1. Zn2PF (space group P21): r2SCAN+rVV10 E_f -1.11 eV/atom
2. YTeCl (space group Pmmn): r2SCAN+D4 (remark: without LO-TO splitting) highest Γ-point phonon frequency 242 1/cm
3. LiNi3O4 (lithium nickel oxide) (space group C2/m): r2SCAN+U theoretical band gap 0.27 eV
4. intermetallic NaAuSn (space group Pnma): isotropic Eliashberg theory in r2SCAN T_c (isotropic Migdal–Eliashberg) 0.0 K
5. PbSiP (space group P-3m1): r2SCAN, from the Fermi surface direction-averaged plasma frequency 4.13 eV
6. Hf4Ti2C (space group R-3m): PBEsol with the coupling to phonons linear specific heat coefficient 13.06 mJ/(mol K²)
7. HgAs2 (mercury arsenide) (space group P-3m1): r2SCAN+D4 electron density-of-states effective mass 1.07 m_e, minimum energy separation to the next conduction band for states near the CBM 1.05 eV, electron effective mass in the lightest direction 0.19 m_e, maximum directional electron effective mass 0.25 m_e, splitting between the lowest and next conduction bands at the conduction band minimum 1.26 eV, valence-band DOS effective mass 1.16 m_e
8. TiB2O5 (space group C2): r2SCAN+rVV10 mass density 3.12 g/cm^3, cohesive energy 6.70 eV/atom
9. KAsF6 (space group P-1): r2SCAN+rVV10 volume per atom 16.2 Å³/atom; vs measured: KAsF6 (R-3): volume 14.17 Å³/atom (291 K, diffraction)
10. intermetallic Lu2Ir2Al (space group Immm), wavelength: 633, thickness: 10: r2SCAN+rVV10, for the best-conducting or the mean polarisation (remark: above a zero of ε1 at 2.62 eV that is too damped to count) lowest plasmon energy (best-conducting or mean polarization) 17.23 eV
11. ThSnS (thorium tin sulfide) (space group P4/nmm): r2SCAN meta-GGA volume per atom 24.9 Å³/atom
12. K2MnP2 (potassium manganese phosphide) (space group Ibam): r2SCAN meta-GGA mass density 2.34 g/cm^3, E_compound − E_competing phases 123 meV/atom, cohesive energy 2.86 eV/atom, DOS at the Fermi level 0.19 per eV per atom
13. YMg2InTe4 (yttrium magnesium indium telluride) (space group R3m): r2SCAN+rVV10 E_f -1.04 eV/atom
14. NaLi2NbSe4 (sodium lithium niobium selenide) (space group C2/m): r2SCAN+rVV10 volume per atom 21.2 Å³/atom
15. PbHg2F6 (lead mercury fluoride) (space group Immm): r2SCAN meta-GGA magnetic moment per atom 0.00 μB per atom
16. Sr3Al2Si2 (strontium aluminum silicide) (space group Immm): r2SCAN meta-GGA magnetic moment per atom 0.00 μB per atom
17. SrCd2As2 (strontium cadmium arsenide) (space group P-3m1): r2SCAN meta-GGA magnetic moment per atom 0.00 μB per atom
18. Al2Ga3SiSb4 (space group C2): r2SCAN meta-GGA volume per atom 27.6 Å³/atom
19. Y2PaCH4 (space group R3m): r2SCAN meta-GGA mass density 6.84 g/cm^3, E_compound − E_competing phases 43 meV/atom, cohesive energy 4.65 eV/atom, DOS at the Fermi level 0.30 per eV per atom
20. SrNi2Ge2 (strontium nickel germanide) (space group I4/mmm): GGA-PBEsol magnetic moment per atom 0.00 μB per atom
21. RhGaAl2 (space group P42/mnm): r2SCAN meta-GGA magnetic moment per atom 0.00 μB per atom
22. Ho3MgC (space group Pm-3m): GGA-PBEsol PBEsol (∂P/∂T)_V at 300 K 1.67 MPa/K, abs((∂p/∂T)_V) (PBEsol, 300 K) 1.67 MPa/K
23. K3Na3NO2Br5 (space group P1), compare: mixture: GGA-PBEsol V_0 (PBEsol) 26.16 Å³/atom, PBEsol formation energy -1.439 eV/atom
24. Ca2CdP2 (calcium cadmium phosphide) (space group Cmc21): r2SCAN meta-GGA electron density-of-states effective mass 0.76 m_e, electron effective mass in the lightest direction 0.20 m_e, maximum directional electron effective mass 1.37 m_e, splitting between the lowest and next conduction bands at the conduction band minimum 1.03 eV, valence-band DOS effective mass 0.63 m_e, effective hole mass m_h* along the direction of smallest mass 0.24 m_e
25. Li2S (space group Pnma): r2SCAN meta-GGA magnetic moment per atom 0.00 μB per atom
26. CsCl-type CoSc: r2SCAN meta-GGA width of the photon-energy range with indefinite permittivity 0.00 eV, chroma C* 2, lightness L* 75, a* -2, CIELAB b* 0.00, minimum principal-axis plasma energy ħω_p,min 3.26 eV
27. CdSiP2 chalcopyrite: HSE06 hybrid DFT theoretical band gap 2.02 eV; vs measured: band gap 2.2 eV
28. B1 TiC: r2SCAN meta-GGA mass density 4.91 g/cm^3, cohesive energy 7.12 eV/atom, DOS at the Fermi level 0.13 per eV per atom; vs measured: density 4.94 g/cm³ (theoretical density), cohesive energy 1370 kJ/mol (B1)
29. RbOH (space group P4/nmm): r2SCAN meta-GGA mass density 3.60 g/cm^3, E_compound − E_competing phases 40 meV/atom, cohesive energy 3.34 eV/atom; vs measured: RbOH (P21/m): density 3.203 g/cm³ (284 K)
30. AuCN (space group P6mm): derived from G₀W₀@r2SCAN theoretical absolute difference between the G0W0 band gap and 1.7 eV 0.82 eV
31. HgICl (space group Cmc21): r2SCAN+rVV10 theoretical band gap 2.37 eV
32. BaKSeCl (space group R3m): vdW-DF-cx volume per atom 34.3 Å³/atom